Computed values

Crystal & Space group & Functional & Result & lab value \\
\hline
Sn$_{2}$GeI$_{6}$ & P-31m & r2SCAN + spin-orbit coupling & valence spin splitting 0.00 meV; valence spin splitting coefficient α 0.00 eV Å; conduction spin splitting 0.00 meV; conduction spin splitting coefficient α 0.00 eV Å & - \\
CsPbI2Cl & P4/mmm & r2SCAN+rVV10 shifted to the HSE06 gap & calculated onset above band gap 0.04 eV; onset of direct absorption at 10 per μm 2.68 eV; direct absorption at 589 nm 2.8 per μm; efficiency of an ideal solar cell 0.5 μm thick by direct absorption 23.7 % & - \\
Fe$_{2}$TiO$_{4}$ & P2$_{1}$ & r2SCAN+U & volume 10.7 Å³ per atom & Fe2TiO4 (Fd-3m): volume = 11.14 Å³/atom (diffraction) \\
Fe$_{3}$Co$_{2}$Pt$_{4}$ & C2/m & DFT-r2SCAN & bulk modulus 216 GPa & - \\
ScHf4Ru5 & P4/mmm & DFT-r2SCAN & electrons per atom (filled shells, Sc 3d) 1.8; band centre from the Fermi level (filled shells, Sc 3d) -1.97 eV; electrons per atom (filled shells, Hf 5d) 2.8; band centre from the Fermi level (filled shells, Hf 5d) -2.78 eV; electrons per atom (filled shells, Ru 4d) 7.4; band centre from the Fermi level (filled shells, Ru 4d) -2.44 eV & - \\
AgPdCl$_{2}$F$_{4}$ & P-1 & DFT-r2SCAN & mean spins with what they induce (Ag) 0.98 μB & - \\
RbDy$_{2}$CuSe$_{4}$ & Cmcm & r2SCAN+rVV10 & mean Bader basin volume (Rb) 25.3 Å³; mean Bader basin volume (Dy) 16.5 Å³; mean Bader basin volume (Cu) 14.4 Å³; mean Bader basin volume (Se) 33.3 Å³ & - \\
HfTi7N8 & Fm-3m & DFT-r2SCAN & interband ε2 (3 eV) 1.7; interband ε2 (5 eV) 6.3 & - \\
Y$_{2}$Pd$_{2}$Sn & C2/c & DFT-r2SCAN & plasma frequency 2.18 eV; rms Fermi velocity 3.13 ×10⁵ m/s; resistivity times mean free path 35.7 ×10⁻¹⁶ Ω m²; lowest plasma frequency 1.80 eV; highest plasma frequency 2.65 eV; resistivity times mean free path along best axis 25.4 ×10⁻¹⁶ Ω m² & - \\
C22H18Cl2N2Pd & P-1 & r2SCAN+rVV10 & energy of formation -0.06 eV per atom & - \\
KNO$_{3}$ phase IV & Pnma & DFT-r2SCAN & mean Bader charge (K) 0.89 e; mean Bader charge (N) 0.88 e; mean Bader charge (O) -0.59 e & - \\
Sr$_{2}$MnPdO$_{6}$ & R-3m & r2SCAN+U & energy above hull 58 meV/atom; density 5.80 g/cm³ & - \\